{"compound": "ScGa2AlO6", "space_group": "#146", "method": "SevenNet-0 (machine-learned potential)", "formation energy [eV/atom]": -2.56}
{"compound": "silver antimony disulfide (AgSbS2)", "space_group": "#160", "method": "DFT-r2SCAN", "elastic constant C33 [GPa]": 137.8, "elastic constant C44 [GPa]": 2.16, "Poisson's ratio (Hill average)": 0.421, "longitudinal speed of sound in a polycrystal [km/s]": 3.828, "transverse speed of sound in a polycrystal [km/s]": 1.411, "elastic Debye temperature [K]": 166.4}
{"compound": "Ti3Nb3Al2C4", "space_group": "P3m1", "method": "SevenNet-l3i5 (machine-learned potential)", "volume [Å³/atom]": 13.2}
{"compound": "HfZr2GeO8", "space_group": "I-4", "method": "DFT-PBEsol", "volume [Å³/atom]": 10.8}
{"compound": "TaNbCo4", "space_group": "#166", "system": "FM spin arrangement", "method": "DFT-PBEsol", "density of states within about 0.4 eV of the Fermi level [states/eV per atom]": 1.469, "spin polarisation near the Fermi level [%]": -6.26, "largest spin moment on one atom [μB]": 0.266}
{"compound": "ScInAl2N4", "space_group": "P3m1", "system": "at 3 GPa", "method": "DFT-r2SCAN", "remark": "without LO-TO splitting", "highest zone-center phonon frequency [cm-1]": 791}
{"compound": "Sn2TaNb3Ge4Sb2", "space_group": "#107", "method": "SevenNet-l3i5 (machine-learned potential)", "shear modulus (Hill average) [GPa]": 60.29, "Young's modulus (Hill average) [GPa]": 157.0, "elastic constant C11 [GPa]": 256.2, "elastic constant C12 [GPa]": 73.82, "elastic constant C13 [GPa]": 70.62, "elastic constant C33 [GPa]": 248.1}
{"compound": "L10 TiGa", "space_group": "#123", "system": "uniaxial [001] strain of +1.2%", "method": "DFT-r2SCAN", "remark": "without LO-TO splitting", "highest zone-center phonon frequency [cm-1]": 264}
{"compound": "Co2Ti2NiCuAl6", "space_group": "Pmm2", "method": "DFT-PBEsol", "volume [Å³/atom]": 13.3}
{"compound": "cubic sodium metatantalate", "space_group": "#221", "system": "pressure: 8 GPa", "method": "DFT-PBE", "volume [Å³/atom]": 12.1, "measured": "NaTaO3 (Pm-3m) at ambient pressure: volume = 12.15 Å³/atom (diffraction)"}
{"compound": "YSc2InN4", "space_group": "#25", "system": "(001) plane strained biaxially by -2%", "method": "rSCAN", "hole mass (harmonic mean over directions) [m_e]": 0.474, "energy relative to the unstrained cell [meV/atom]": 14.10, "mean in-plane stress, positive in tension [GPa]": -8.945}
{"compound": "GaAl3Sb2As2", "space_group": "#6", "method": "PBEsol+D3(BJ)", "computed band gap [eV]": 0.32}
{"compound": "CdSn2O3", "space_group": "#12", "system": "uniaxial [010] strain of -1.2%", "method": "DFT-r2SCAN", "longest distance from Sn to its first shell of neighbours [Å]": 2.217, "mean transverse strain [%]": 0.284}
{"compound": "lutetium oxide chloride (LuOCl)", "space_group": "#129", "method": "DFT-PBE", "remark": "doubtful", "birefringence (extraordinary less ordinary index)": -0.223}
{"compound": "Zr3Ta2Nb2N7", "space_group": "#160", "method": "PET-OMAD-S (machine-learned potential)", "elastic constant C44 [GPa]": 191.3, "Poisson's ratio (Hill average)": 0.292, "longitudinal speed of sound in a polycrystal [km/s]": 6.658, "transverse speed of sound in a polycrystal [km/s]": 3.606, "elastic Debye temperature [K]": 538.5}
{"compound": "MnNiZn2Te4", "space_group": "#25", "method": "PET-OMat-S (machine-learned potential)", "shear modulus (Hill average) [GPa]": 11.45, "Young's modulus (Hill average) [GPa]": 31.67}
{"compound": "HfSnTe2Se2", "space_group": "#5", "system": "uniaxial [100] strain of +1.5%", "method": "PW91", "volume [Å³/atom]": 38.1}
{"compound": "ringwoodite (dimagnesium silicate)", "system": "[001]–[110] shear strain: +3.6%", "method": "r²SCAN+D4", "energy relative to the unstrained cell [meV/atom]": 5.291, "shear stress [GPa]": 5.074}
{"compound": "Pb2LaNbO6", "space_group": "#25", "method": "DFT-PBE", "computed smallest direct gap [eV]": 2.065}
{"compound": "Pt2GeSi", "space_group": "P4/mmm", "system": "at 2 GPa", "method": "PW91", "density of states within about 0.2 eV of the Fermi level [states/eV per atom]": 0.502, "mean Fermi velocity [10⁵ m/s]": 6.467}
{"compound": "TaCo2", "space_group": "#227", "system": "keeping the TaV2 lattice", "method": "DFT-r2SCAN", "density of states within about 0.2 eV of the Fermi level [states/eV per atom]": 1.306, "spin polarisation near the Fermi level [%]": -20.44, "largest spin moment on one atom [μB]": 1.852}
{"compound": "zinc aluminate spinel", "space_group": "#227", "method": "MACE-MPA-0 (machine-learned potential)", "remark": "without LO-TO splitting", "highest zone-center phonon frequency [cm-1]": 721, "measured": "highest zone-centre phonon = 758 cm⁻¹ (single crystal, Raman)"}
{"compound": "Pb2TiZrO6", "space_group": "#123", "method": "DFT-PBEsol", "mean electron effective mass [m_e]": 0.27}
{"compound": "MgSc2V2Cd", "space_group": "#65", "system": "+2.4% biaxial strain parallel to (001), zero out-of-plane strain", "method": "DFT-PBEsol", "mean distance to the nearest neighbour [Å]": 2.769, "shortest distance from V to its first shell of neighbours [Å]": 2.562, "longest distance from V to its first shell of neighbours [Å]": 2.894}
{"compound": "MnPd2Ni", "space_group": "#25", "system": "[100]–[010] shear strain: +3.6%", "method": "DFT-PBEsol", "density of states within about 0.2 eV of the Fermi level [states/eV per atom]": 1.183, "mean Fermi velocity [10⁵ m/s]": 2.268, "largest spin moment on one atom [μB]": 3.498, "energy relative to the unstrained cell [meV/atom]": 5.529, "shear stress [GPa]": 3.718}
{"compound": "InAl5N6", "space_group": "#156", "system": "[1-100]–[11-20] shear strain: +5.4%", "method": "PET-MAD-S 1.6 (machine-learned potential)", "energy relative to the unstrained cell [meV/atom]": 11.39, "shear stress [GPa]": 6.029}
{"compound": "Ni2Cu2N", "space_group": "#123", "system": "uniaxial [110] strain of +0.8%", "method": "DFT-PBEsol", "largest spin moment on one atom [μB]": 0.228, "energy relative to the unstrained cell [meV/atom]": 0.317, "uniaxial stress, positive in tension [GPa]": 1.191}
{"compound": "cubic BaTiO3", "space_group": "Pm-3m", "method": "GW (G₀W₀@PBEsol)", "computed smallest direct gap [eV]": 3.270, "measured": "band gap = 3.41 eV (thermal gap from high-temperature equilibrium conductivity (above 600 C), conductivity minimum vs PO2)"}
{"compound": "TaNb2WRu2", "space_group": "P4mm", "method": "rev-vdW-DF2", "remark": "doubtful: it includes the strain energy of another functional's geometry", "formation energy [eV/atom]": -0.20}
{"compound": "Mo3ReS8", "space_group": "P-6m2", "system": "-1% uniaxial strain along [11-20]", "method": "PBE+D3(BJ)", "computed band gap [eV]": 0.00}
{"compound": "germanium(IV) selenide (GeSe2)", "system": "free-standing 2D crystal, under an in-plane biaxial strain of +3.2%", "method": "PBE+D3(BJ)", "ionization energy [eV]": 5.86}
{"compound": "Cu4In3GaO8", "space_group": "#12", "method": "DFT (LDA)", "volume [Å³/atom]": 12.8}